Simulation summary

In experiments on unstrained HfO2 (amorphous), the band gap is 5.7 eV (electron energy loss spectroscopy). At the GW (G0W0 from LDA) level, HfO2 (P42/nmc) (+1% biaxial strain in the (001) plane) shows a calculated band gap of 6.4 eV. According to HSEsol, BrReSb (P-6m2) has a calculated band gap of 0.0 eV. When Mg0.5Zn0.5O (alloy) is measured, the band gap is 4.5 eV (film, metastable solid solution). According to HSE06@PBE, MgO2Zn (P3m1) (at 10 GPa) has a calculated band gap of 3.8 eV. In the lab, unstrained MoS4W (alloy, P63/mmc) shows a band gap of 1.4 eV (photoluminescence at ambient conditions). At the GFN1-xTB (tight binding) level, MoS4W (P-6m2) (+3.6% uniaxial strain along [0001]) shows a calculated band gap of 0.9 eV. According to GLLB-SC, HfZrO4 (Pmmn) (+0.75% biaxial strain in the (001) plane) has a calculated band gap of 7.2 eV. According to HSEsol, S4Se2TiZr2 (P-3m1) (remark: doubtful: the step to a band edge, which was taken from another method's bands, may not hold here) has a calculated band gap of 0.5 eV. According to DFT (PBE), an atomically thin sheet of S3SeW2 (+0.75% biaxial strain in its plane) has a calculated band gap of 1.6 eV. At the HSE06 hybrid DFT level, CuMnN2Tl (P-4m2) shows a calculated band gap of 0.0 eV. According to revTPSS, NbRu2Si2Zr (Pm) (at 8 GPa) has a calculated band gap of 0.0 eV. Measurements on SiC (4H, P63mc) find a band gap of 3.23 eV (indirect). According to r2SCAN meta-GGA, 10H-carborundum (P3m1) has a calculated band gap of 2.4 eV. At the MS2 level, HfN3NbRu (Imm2) (at 16 GPa) shows a calculated band gap of 0.0 eV. When Al0.2Ga0.8As (alloy, F-43m) is measured, the band gap is 1.7 eV (film, host layers of quantum well solar cell). At the HSE06@PBE level, Ga4AlAs5 (Imm2) (-2.25% uniaxial strain along [100]) shows a calculated band gap of 1.4 eV. At the GW (G0W0 from PBE) level, tripotassium phosphide (P6_3/mmc) shows a calculated band gap of 0.5 eV. At the DFT-LDA level, Ge2MoSi4W2 (C2) (-2.4% biaxial strain in the (001) plane) shows a calculated band gap of 0.0 eV. At the PBE0 level, Al2BInSb4 (Pm) (remark: doubtful: the step to a band edge, which was taken from another method's bands, may not hold here) shows a calculated band gap of 1.3 eV. According to GW (G0W0 from PBE), C2SiSn (P6_3mc) has a calculated band gap of 2.2 eV.